[PBEsol] (11-20) CrFeTe2 surface in P-3m1, 6.0 Å thick layer: N(E) within ~0.2 eV of EF = 0.971 states/eV per atom, largest local magnetic moment (spin contribution) = 3.143 μ_B
[PET-OMAD-S+D3(BJ) (machine-learned potential)] SnPtS3Se in Pm: incompressibility = 60 GPa
[PBEsol] (001) rocksalt AgCl surface in Fm-3m, 11.2 Å thick layer (remark: doubtful: it includes the strain energy of another functional's geometry): surface energy = 0.23 J m⁻²
[PBEsol] MgZnO2 in R-3m: theoretical largest spacing between adjacent energy levels near the Fermi level = 2.547 eV, theoretical energy separation between the highest filled and lowest empty states = 2.547 eV; vs measured: MgZnO2 (alloy, P63mc): band gap 4.5 eV (film)
[r²SCAN+rVV10] Mn3Sn in P63/mmc, (0001) surface, 8.5 Å film: N(E) within ~0.2 eV of EF = 0.923 states/eV per atom, spin polarization around the Fermi energy = -37.52 %, largest local magnetic moment (spin contribution) = 3.515 μ_B
[SCC-DFTB (tight binding)] hcp Ag in P63/mmc, (10-10) surface, 9.9 Å film: surface energy = 1.08 J m⁻²; vs measured: Ag (Fm-3m): mean surface energy 1.14 J/m² (crystal-vapor)
[PBE+D3(BJ)] rhombohedral Sb in R-3m, (0001) surface, 7.4 Å film (remark: doubtful): N(E) within ~0.2 eV of EF = 0.094 states/eV per atom
[LAK] CaCdSn in P31m, neutral Sn vacancy (next to 6 Ca and 3 Cd), 27-atom cell, from the pure elements (remark: doubtful: it includes the strain energy of another functional's geometry): ΔEf = 1.01 eV
[r²SCAN] polar orthorhombic ZrO2, S_O (3-fold site), on 1 of 16 sublattice sites: energy of substitution = 4.85 eV
[r²SCAN] (11-20) In3Ga2P2As3 surface in R3m, 4.1 Å thick layer: ionization potential = 5.52 eV
[r²SCAN0+D4] (11-20) InGa2Al2Sb5 surface in R3m, 6.6 Å thick layer (remark: doubtful: the step to a band edge, which was taken from another method's bands, may not hold here): theoretical smallest direct gap = 1.486 eV
[PBEsol] Co2NiCu2Al5 in P4mm, Si_Al (site 1 of 5), Si doping level: 10% (remark: doubtful: the run may have ended in a false, metastable or unconverged electronic or spin state): N(E) within ~0.4 eV of EF = 0.398 states/eV per atom, spin polarization around the Fermi energy = -3.87 %, total magnetic moment per cell = 0.675 μ_B, largest local magnetic moment (spin contribution) = 0.323 μ_B
[r²SCAN+D3(BJ)] Al2Cu in Immm, (001) surface, 12.4 Å film (remark: doubtful: it includes the strain energy of another functional's geometry): surface energy = 1.33 J m⁻²
[r²SCAN] (100) Rh2O3(II)-type Al2O3 surface, 14.2 Å thick layer: electron affinity χ = 1.68 eV; vs measured: Al2O3 (phase not stated): electron affinity 1 eV
[PBEsol] InTl2GaSe4 in P2/m, (110) surface, 13.6 Å film: ionization potential = 4.70 eV
[PBEsol] 2H-SiC in P63mc: theoretical smallest direct gap = 3.822 eV; vs measured: SiC (3C, F-43m): smallest direct gap 6.0 eV (298 K)
[PBE] Ru3Cu in P-6m2: lattice constant a = 2.702 angstrom, c = 8.569 angstrom
[SevenNet-l3i5 (machine-learned potential)] (001) ZrNb surface in P2_1/m, 17.0 Å thick layer: surface energy = 1.54 J m⁻²
[PBEsol] Ba2Sc4HfZrO12 in Pm: Hf–neighbour distance averaged over the 8 closest atoms = 2.248 angstrom, Zr–neighbour distance averaged over the 8 closest atoms = 2.265 angstrom
[PBE] (010) CoFe surface in Imma, 5.9 Å thick layer: total magnetic moment per atom = 2.23 Bohr magnetons per atom
[PBE] FeCoB in Fmmm, C_B, C doping level: 25%: lattice constant a = 4.237 angstrom, lattice constant b = 7.005 angstrom, c = 7.133 angstrom, average distance from the dopant site to its 10 nearest neighbors = 2.131 angstrom, volume change per atom = -0.170 %
[MACE-MPA-0 (machine-learned potential)] (001) Y2CdZrO6 surface in P2_1/c, 5.8 Å thick layer: surface energy = 1.01 J m⁻²
[r²SCAN] RuCoGeSi in P21, (100) surface, 13.9 Å film: total magnetic moment per atom = 0.17 Bohr magnetons per atom
[MACE-MPA-0 (machine-learned potential)] alpha-V2O5 in Pmmn, (010) surface, 11.7 Å film: surface energy = 0.58 J m⁻²